First-principles data

## β-cristobalite SiO2 (I-42d), at 4 GPa
PBEsol results
GH: 28.73 GPa
Young's modulus E in the Hill approximation: 68.00 GPa
C11: 82.22 GPa
C12: -18.83 GPa
C13: 33.33 GPa
lab value: SiO2 (amorphous) at ambient pressure: shear modulus = 30 GPa (quartz fiber), Young's modulus = 70 GPa (293 K)

## InGa2AlP4 (I-42m)
PET-OMAD-S (machine-learned potential) results
GH: 38.28 GPa
Young's modulus E in the Hill approximation: 98.28 GPa
C11: 108.2 GPa
C12: 58.78 GPa
C13: 58.95 GPa
C33: 111.8 GPa

## Ga2AlN3 (I-4m2), -1% equibiaxial strain in (001)
PBEsol results
GH: 109.2 GPa
Young's modulus E in the Hill approximation: 277.4 GPa
C11: 387.9 GPa
C12: 58.22 GPa
C13: 156.7 GPa

## W2AgPt (Pmm2)
PET-OMAD-S (machine-learned potential) results
GH: 97.50 GPa
Young's modulus E in the Hill approximation: 260.0 GPa
Voigt-Reuss-Hill Poisson ratio ν_VRH: 0.333
aggregate compressional wave velocity VP: 4.647 km s⁻¹
polycrystalline transverse sound velocity: 2.324 km s⁻¹
elastic Debye temperature θD: 311.8 K

## B2 caesium bromide
PET-OMAD-S (machine-learned potential) results
GH: 9.07 GPa
Young's modulus E in the Hill approximation: 22.75 GPa
C11: 30.14 GPa
C12: 8.05 GPa
C44: 7.95 GPa
Voigt-Reuss-Hill Poisson ratio ν_VRH: 0.254
lab value: shear modulus = 8.81 GPa (CsCl structure, 300 K, Hill average of single-crystal constants, ultrasonic pulse), Young's modulus = 22.3 GPa (polycrystal, 300 K, Hill average computed from single-crystal elastic constants), C11 = 30.63 GPa (CsCl type, single crystal, 298 K, adiabatic), C12 = 8.4 GPa (CsCl structure, single crystal, 298 K, adiabatic, ultrasonic), C44 = 7.5 GPa (single crystal, 293 K, ultrasonic), Poisson's ratio = 0.27

## Sc3InN4 (I4/mmm)
PBEsol results
GH: 138.7 GPa
Young's modulus E in the Hill approximation: 339.1 GPa
C11: 369.6 GPa
C12: 119.9 GPa
C13: 122.2 GPa

## rutile ruthenium oxide
PET-OMAD-S (machine-learned potential) results
GH: 91.99 GPa
Young's modulus E in the Hill approximation: 247.2 GPa
C11: 289.9 GPa
C12: 249.7 GPa
C13: 194.8 GPa
C33: 575.2 GPa

## B1 potassium fluoride
LDA results
GH: 21.27 GPa
Young's modulus E in the Hill approximation: 55.03 GPa
C11: 98.51 GPa
C12: 17.40 GPa
C44: 13.39 GPa
lab value: shear modulus = 16.7 GPa (NaCl structure, polycrystal, 298 K, Voigt-Reuss-Hill average of single-crystal constants, from single-crystal elastic constants), Young's modulus = 41 GPa, C11 = 64.85 GPa (B1, single crystal, 298 K, adiabatic), C12 = 14.27 GPa (B1, single crystal, 298 K, adiabatic), C44 = 12.73 GPa (single crystal, 200 K)

## barium hydride nitride (R-3m)
PBEsol results
GH: 21.36 GPa
Young's modulus E in the Hill approximation: 53.70 GPa
C11: 75.17 GPa
C12: 24.71 GPa
C13: 20.16 GPa

## Sc4SbP3 (Pm-3m)
PET-OMAD-S (machine-learned potential) results
GH: 51.24 GPa
Young's modulus E in the Hill approximation: 130.0 GPa
ω_max(Γ) of the simulation cell: 327.8 cm-1
mixing enthalpy with respect to Fm-3m ScSb and Fm-3m ScP: 103.6 meV/atom
Voigt-Reuss-Hill Poisson ratio ν_VRH: 0.269
aggregate compressional wave velocity VP: 6.256 km s⁻¹

## CuAl (P63/mmc)
EAM (force field) results
remark: doubtful: it relaxed to a cell whose proportions differ from the given one's by over 8%
GH: 19.99 GPa
Young's modulus E in the Hill approximation: 55.29 GPa
C11: 131.4 GPa
C12: 86.30 GPa
C13: 54.54 GPa
C33: 88.36 GPa
lab value: CuAl (body-centred orthorhombic): Young's modulus = 138 GPa

## TiSiC2 (P3m1), +2% uniaxial strain parallel to [1-100]
PBEsol results
GH: 76.91 GPa
Young's modulus E in the Hill approximation: 200.4 GPa
E_strain: 3.334 meV/atom
uniaxial stress (+ tensile, − compressive): 4.703 GPa
Voigt-Reuss-Hill Poisson ratio ν_VRH: 0.303
aggregate compressional wave velocity VP: 8.687 km s⁻¹

## Y2InCu3O6 (C2/m)
PBEsol results
GH: 32.68 GPa
Young's modulus E in the Hill approximation: 90.34 GPa
ω_max(Γ) of the simulation cell: 664.6 cm-1
mixing enthalpy with respect to R-3m YCuO2 and R-3m InCuO2: 24.08 meV/atom
Voigt-Reuss-Hill Poisson ratio ν_VRH: 0.382
aggregate compressional wave velocity VP: 5.601 km s⁻¹

## berndtite (tin(IV) sulfide) (P-3m1), at 6 GPa
PBE+D3(BJ) results
GH: 36.05 GPa
Young's modulus E in the Hill approximation: 93.53 GPa
C11: 163.8 GPa
C12: 55.85 GPa
C13: 51.16 GPa

## Zn2STe (P3m1), -3% equibiaxial strain in (0001)
PBEsol results
GH: 26.81 GPa
Young's modulus E in the Hill approximation: 71.57 GPa
C11: 112.3 GPa
C12: 56.61 GPa
C13: 43.67 GPa
C33: 138.1 GPa

## rock-salt potassium bromide (Fm-3m)
PBEsol results
GH: 8.14 GPa
Young's modulus E in the Hill approximation: 20.78 GPa
C11: 36.87 GPa
C12: 4.80 GPa
C44: 4.98 GPa
lab value: shear modulus = 7.9 GPa (rock salt, single crystal, 300 K, Hill average of single-crystal constants, ultrasonic pulse), Young's modulus = 27 GPa, C11 = 35 GPa (single crystal, 298 K, adiabatic), C12 = 5.6 GPa (rocksalt), C44 = 5.07 GPa (cubic, single crystal, 298 K)

## LaPb3 (Pm-3m), at 4 GPa
PET-OMAD-S (machine-learned potential) results
GH: 11.17 GPa
Young's modulus E in the Hill approximation: 31.68 GPa
C11: 67.24 GPa
C12: 63.41 GPa
C44: 28.70 GPa
Voigt-Reuss-Hill Poisson ratio ν_VRH: 0.418

## Ga4SbAs3 (P-43m)
PBEsol results
GH: 38.32 GPa
Young's modulus E in the Hill approximation: 95.57 GPa
C11: 98.90 GPa
C12: 45.01 GPa
C44: 48.52 GPa
Voigt-Reuss-Hill Poisson ratio ν_VRH: 0.247

## calcium dibromide (Fm-3m)
PBEsol results
GH: 10.60 GPa
Young's modulus E in the Hill approximation: 28.94 GPa
C11: 81.21 GPa
C12: 13.08 GPa
C44: 3.50 GPa

## matlockite (PbFCl) (P4/nmm)
PBEsol results
GH: 21.28 GPa
Young's modulus E in the Hill approximation: 56.89 GPa
C11: 88.46 GPa
C12: 46.69 GPa
C13: 46.06 GPa

## C15 LaRh2 (Fd-3m), on the lattice of LaPt2
r2SCAN results
GH: 35.59 GPa
Young's modulus E in the Hill approximation: 96.04 GPa
C11: 137.4 GPa
C12: 90.55 GPa
C44: 47.07 GPa
Voigt-Reuss-Hill Poisson ratio ν_VRH: 0.349

## w-BN (P63mc)
PBE results
GH: 382.6 GPa
Young's modulus E in the Hill approximation: 854.2 GPa
energy relative to zinc blende: 17.40 meV/atom
Voigt-Reuss-Hill Poisson ratio ν_VRH: 0.116
theoretical Vickers hardness (Hv, empirical model): 57.77 GPa
lab value: Knoop hardness = 33.3 GPa (Knoop microhardness); BN (cubic, F-43m): Poisson's ratio = 0.15; BN (phase not stated): Young's modulus = 33.9 GPa (ceramic, 296 K, hot-pressed, perpendicular orientation); BN (zincblende, F-43m): shear modulus = 399 GPa (single crystal, Brillouin scattering)

## heazlewoodite (nickel subsulphide)
PET-OMAD-S (machine-learned potential) results
GH: 59.67 GPa
Young's modulus E in the Hill approximation: 157.2 GPa
C11: 241.0 GPa
C12: 135.9 GPa
C13: 81.57 GPa
C33: 218.7 GPa

## AlB2-type tantalum diboride (P6/mmm)
PET-OMAD-S (machine-learned potential) results
GH: 182.0 GPa
Young's modulus E in the Hill approximation: 445.2 GPa
C11: 521.4 GPa
C12: 123.1 GPa
C13: 190.2 GPa
C33: 373.0 GPa
lab value: shear modulus = 228 GPa (powder), Young's modulus = 550 GPa

## NiCuAl2 (P4/mmm)
PET-OMAD-S (machine-learned potential) results
GH: 48.28 GPa
Young's modulus E in the Hill approximation: 129.6 GPa
C11: 158.5 GPa
C12: 127.7 GPa
C13: 125.5 GPa
C33: 156.9 GPa